Simulation summary

Ge2 In3 Y3 Zn1 (P-62m, No. 189) | r²SCAN | ρλ along the worst axis: 30.9 ×10⁻¹⁶ Ω m²
Ba2 Bi6 Pt1 (P-3m1, No. 164) | r2SCAN+rVV10 | volume per atom: 31.9 Å³ per atom
C2 Hf4 Si1 Sn1 (P-6m2, No. 187) | r²SCAN | second-order elastic constant C11: 281 GPa | second-order elastic constant C12: 73.0 GPa | second-order elastic constant C13: 109 GPa | second-order elastic constant C33: 293 GPa | second-order elastic constant C44: 117 GPa
Ge1 Mg1 Na2 O4 (Pc, No. 7) | r²SCAN | effective hole mass 6° away from the [10−1] direction: 4.8 m_e | valence-band hole effective mass at an angle of 26° to the reciprocal axis a*: 9.7 m_e | hole effective mass along the b axis: 15 m_e
C12H8CoN4O2 (P21/c) | r2SCAN+rVV10 | Bader partial charge averaged over Co sites: 1.35 e | Bader partial charge averaged over C sites: 0.41 e | Bader partial charge averaged over O sites: -1.23 e | Bader partial charge averaged over N sites: -1.11 e | Bader partial charge averaged over H sites: 0.08 e
As1 Li1 Yb1 (Pnma, No. 62) | r²SCAN | computed bandgap: 0.00 eV
lithium aluminium chloride (LiAlCl4) (P21/c, No. 14) | r²SCAN | conduction-band effective mass: 0.51 m_e
FeNi4Cu2 (C2/m) | r²SCAN | Fe-site Vzz: 1.28 ×10²¹ V/m² | quadrupole asymmetry parameter for iron: 0.25 | Cu-site Vzz: -0.56 ×10²¹ V/m² | quadrupole asymmetry parameter for copper: 0.71 | Cu quadrupolar coupling constant CQ (absolute value): 2.97 MHz | highest-frequency Cu NQR line: 1.60 MHz
B2 Ba1 Se4 (I4/m, No. 87) | r²SCAN | hydrostatic pressure coefficient of the energy gap: -31.6 meV/GPa | computed band gap volume deformation potential: 0.84 eV | computed direct-gap volume deformation potential aV: 1.35 eV | inverse volume compressibility: 26.7 GPa
Au2 Sc5 Si2 (Cmce, No. 64) | r²SCAN | Sc 3d orbital occupancy per atom: 1.9 | barycentre of the filled part of the Sc 3d band referenced to the Fermi energy: -1.90 eV | Au 5d orbital occupancy per atom: 9.6 | barycentre of the filled part of the Au 5d band referenced to the Fermi energy: -5.09 eV | Si 3p orbital occupancy per atom: 3.4 | barycentre of the filled part of the Si 3p band referenced to the Fermi energy: -2.72 eV
Cu1 Sb2 Sm1 (P4/nmm, No. 129) | r²SCAN | optical reflectivity R at 450 nm: 47 % | optical reflectivity R at 550 nm: 48 % | optical reflectivity R at 633 nm: 49 % | optical reflectivity R at 650 nm: 49 %
Mg3Ag3In2 (Pmmn) | r²SCAN | density of states at the Fermi level: 0.22 per eV per atom
Ag1 Ba2 O4 (I4/mmm, No. 139) | r²SCAN | volume per atom: 16.1 Å³ per atom
Ga8 In1 Mg3 (P3m1, No. 156) | r²SCAN | In 5s orbital occupancy per atom: 1.3 | barycentre of the filled part of the In 5s band referenced to the Fermi energy: -4.40 eV | In 5p orbital occupancy per atom: 1.7 | barycentre of the filled part of the In 5p band referenced to the Fermi energy: -4.16 eV | Ga 4s orbital occupancy per atom: 1.2 | barycentre of the filled part of the Ga 4s band referenced to the Fermi energy: -6.00 eV
Ge1 Na2 Np1 Te4 (P2/m, No. 10) | r2SCAN+rVV10 | absolute value of the spin moment μS at the Np site (SOC included): 3.11 μB
MgSb2S4 (C2/m) | r2SCAN+rVV10 | conduction-band effective mass: 0.37 m_e
Mg2 O8 P2 Sr1 (P-3, No. 147) | r²SCAN | bulk modulus K: 81 GPa
Bi6 Y5 Zr1 (C2/m, No. 12) | r2SCAN+rVV10 | unscreened free-carrier plasma energy ħω_p: 2.87 eV | unscreened plasma energy (minimum over polarisation directions): 2.76 eV | lowest plasmon excitation energy: 15.15 eV | αs (opaque sample): 58 % | visible transmittance T_vis at a film thickness of 10 nm: 29 % | width of the hyperbolic frequency range: 0.00 eV
Ba2 Pt4 Zn5 (Fmmm, No. 69) | r²SCAN | volume per atom: 20.8 Å³ per atom
C11H14O3 (P1, No. 1) | HSE06 | computed bandgap: 5.68 eV
Al23 Ni6 Yb4 (C2/m, No. 12) | r²SCAN | volume per atom: 16.1 Å³ per atom [lab value: volume 16.36 Å³/atom (diffraction)]
Cs2NaVS4 (P21/m) | r2SCAN+SOC | valence-band spin splitting: 0.00 meV | k-linear spin-splitting coefficient of the valence band: 0.00 eV Å | conduction band spin-splitting energy: 0.00 meV | spin-splitting parameter α of the conduction band: 0.00 eV Å
Al1 O4 W1 (Cmmm, No. 65) | r2SCAN+U | Bader partial charge averaged over Al sites: 2.60 e | Bader partial charge averaged over W sites: 2.91 e | Bader partial charge averaged over O sites: -1.38 e
Co1 O6 Rh1 Sr1 (P1, No. 1) | r2SCAN+U | mean Bader basin volume V_Bader of Sr: 17.5 Å3 | mean Bader basin volume V_Bader of Co: 6.6 Å3 | mean Bader basin volume V_Bader of Rh: 9.9 Å3 | mean Bader basin volume V_Bader of O: 13.8 Å3